DFT results

crystal; symmetry; method; V/N [Å³ per atom]; lab value
Ag3CuI4; P-43m; r2SCAN+rVV10; 32; -
Zn2SiO4; Pbca; DFT-HSE06; 12; Zn2SiO4 (R-3): volume 12.42 Å³/atom (diffraction)